DFT results

Crystal & Symmetry & System & Theory & Remark & Result & measured \\
\hline
MoWN2 & P-6m2 & at 10 GPa & PET-OMat-S (machine-learned potential) & - & average volume per atom 10.0 Å³/atom & - \\
NaBa2O6At & Fm-3m & -3.6% uniaxial strain along [001] & DFT-PBEsol & - & E$_{strained}$ − E$_{unstrained}$ 9.845 meV per atom; stress along the uniaxial loading direction (positive for tension) -5.891 GPa & - \\
tetragonal Sr$_{4}$Sb$_{2}$O & I4mm & - & vdW-DF2 & - & incompressibility 36 GPa & - \\
hexagonal InS (indium monosulfide) & P6$_{3}$/mmc & under an applied pressure of 4 GPa & HSE06+D3 & - & effective mass of electrons 0.18 m0 & InS (orthorhombic, Pnnm) at ambient pressure: electron mass = 0.4 m_e \\
triclinic K$_{2}$SrZn$_{2}$Se$_{3}$S & P-1 & - & DFT-PBEsol & doubtful: it relaxed to a cell whose proportions differ from the given one's by over 8% & average volume per atom 26.8 Å³/atom & - \\
triclinic C$_{6}$H$_{11}$NO$_{5}$ & P1 & uniaxially strained by +0.5% along [010] & r2SCAN+D3(BJ) & - & average volume per atom 7.9 Å³/atom & unstrained C6H11NO5 (P1): volume = 8.15 Å³/atom (150 K, diffraction) \\
tetragonal MgMnFe$_{2}$N & P4/mmm & - & RPA@PBEsol & doubtful: it includes the strain energy of another functional's geometry & formation energy -0.05 eV per atom & - \\
Mg2Hg2SSe3 & P3m1 & - & DFT-r2SCAN & - & calculated E$_{g}$ 0.48 eV & - \\
Cu2HfSe3 & C2/m & - & PET-OMat-S (machine-learned potential) & - & polycrystalline shear modulus in the Voigt-Reuss-Hill approximation 22.59 GPa; aggregate Young's modulus Y (VRH) 58.48 GPa; polycrystalline Poisson's ratio ν (Hill average) 0.294; longitudinal sound velocity v$_{l}$ (polycrystalline) 3.310 km s⁻¹; polycrystalline shear wave velocity 1.787 km s⁻¹; Debye temperature Θ$_{D}$ from the average sound velocity 214.5 K & - \\
cubic NbAu$_{2}$Zn & Fm-3m & - & AM05 & - & calculated E$_{g}$ 0.00 eV & - \\
orthorhombic NiZn$_{2}$O$_{4}$ & Imma & (010) biaxial strain, ε = -1.5% & DFT-r2SCAN & - & lattice parameter a 5.673 angstrom; b-axis length 5.869 angstrom; lattice parameter c 8.390 angstrom; mass density 6.026 g/cc; avg. NN distance r$_{NN}$ 1.904 angstrom; min. Ni–1NN distance 1.857 angstrom & - \\
rhombohedral Cd$_{6}$Au & R-3 & at the lattice parameters of Cd$_{6}$Cu & DFT-HSE06 & - & calculated E$_{g}$ 0.00 eV & - \\
trigonal LaLuO$_{3}$ (lanthanum lutetium oxide) & P3m1 & (11-20) biaxial strain, ε = -1.6% & DFT-r2SCAN & - & effective mass of electrons 1.15 m0 & - \\
tetragonal CaPdAl$_{6}$ & P4/mmm & - & PET-OMAD-S (machine-learned potential) & - & average volume per atom 19.1 Å³/atom & - \\
rhombohedral Ge$_{5}$SSe$_{3}$Te & R3m & R3m atomic arrangement with 7% mixed pairs & DFT-PBEsol & - & average volume per atom 22.2 Å³/atom & - \\
monoclinic CsKAu$_{2}$Cl$_{8}$ & C2 & under +1.5% shear between [010] and [001] & DFT-HSE06 & - & avg. NN distance r$_{NN}$ 2.491 angstrom; min. Cs–1NN distance 3.617 angstrom; maximum first-shell Cs–neighbour separation r$_{max}$ 3.753 angstrom & - \\
monoclinic C$_{4}$H$_{7}$N$_{3}$Se$_{2}$ & P2$_{1}$/c & - & rMS-RPBEl & doubtful: the cells may differ in a second way, such as a distortion that only some of them made, so their differences needn't come from the stated change & effective mass of electrons 0.63 m0 & - \\
BiSb3P4Se4 & P1 & - & MACE-MPA-0+D3(BJ) (machine-learned potential) & without LO-TO splitting & top zone-centre optical mode 326 1/cm & - \\
chalcopyrite MgSiAs2 & I-42d & - & QSGW & - & calculated E$_{g}$ 1.98 eV & band gap = 1.83 eV \\
Sc2SSe2 & R3m & - & SevenNet-l3i5+D3(BJ) (machine-learned potential) & - & incompressibility 46 GPa & - \\
triclinic Fe$_{2}$As$_{2}$N$_{3}$Br$_{3}$ & P1 & at the lattice parameters of Fe$_{2}$P$_{2}$N$_{3}$Br$_{3}$ & DFT (LDA) & - & largest local spin magnetic moment μ$_{spin}$ 2.992 μB & - \\
orthorhombic SrCuMnGe$_{2}$ & F222 & F222 atomic arrangement & DFT-PBEsol & not the ground state & average volume per atom 18.4 Å³/atom & - \\
Sn6CuTeSe & P-6 & - & rMS-RPBEl & - & calculated E$_{g}$ 0.00 eV & - \\
tetragonal CsCo$_{2}$Se$_{2}$ & I4/mmm & - & DFT-PBEsol & - & average DOS within approximately ±0.2 eV of the Fermi level 0.829 states/eV per atom; spin polarization near E$_{F}$ 38.94 %; largest local spin magnetic moment μ$_{spin}$ 0.766 μB; magnetocrystalline anisotropy energy (MAE, easy axis positive) -0.180 meV per atom; MCA energy density (+ easy axis, − easy plane) -1.374 MJ/m³; orbital part of the moment on the most strongly magnetic element 0.018 μB & ordered moment = 0.52 μB (single crystal, for Co, SQUID-VSM magnetisation) \\
C10H10F6IN2P & C2/m & - & DFT (LDA) & doubtful: it includes the strain energy of another functional's geometry & formation energy -0.75 eV per atom & - \\
Zr3CO & R-3 & - & SevenNet-0 (machine-learned potential) & - & min. optical phonon freq. at Γ (imag. as negative) 111.5 1/cm & - \\
rhombohedral ordered Cd$_{0.25}$Zn$_{0.75}$O & R-3m & - & SevenNet-l3i5 (machine-learned potential) & - & formation energy -1.20 eV per atom & - \\
W2S3Te & - & sheet & DFT-r2SCAN & - & calculated minimum direct band gap 1.693 eV & - \\
monoclinic C$_{13}$H$_{10}$P$_{4}$O$_{5}$ & C2 & - & PBE0 & - & calculated minimum direct band gap 3.793 eV & - \\
tetragonal AgGaTe$_{2}$ (silver gallium telluride) & I-42d & uniaxially strained by +0.5% along [110] & DFT-HSE06 & - & ⟨ε$_{⊥}$⟩ -0.159 % & - \\
CrPt5 & P4/mmm & - & DFT-PBEsol & - & mass density 19.79 g/cc; avg. NN distance r$_{NN}$ 2.655 angstrom; lattice parameter a 2.708 angstrom; lattice parameter c 11.75 angstrom; mean distance between the platinum site and the 12 closest atoms 2.749 angstrom & - \\
tetragonal CH$_{4}$N$_{2}$Se & P-42$_{1}$m & (001) biaxial strain, ε = +3% & HSE06+D3 & - & calculated E$_{g}$ 4.54 eV & - \\